DFT results

* orthorhombic Ga3MgLaO7 (Cmm2): an estimate of Ce³⁺'s light (PBEsol ΔSCF and a learned potential's force constants, scaled to measurement) estimated Ce³⁺ 5d–4f photoluminescence (PL) energy 2.80 eV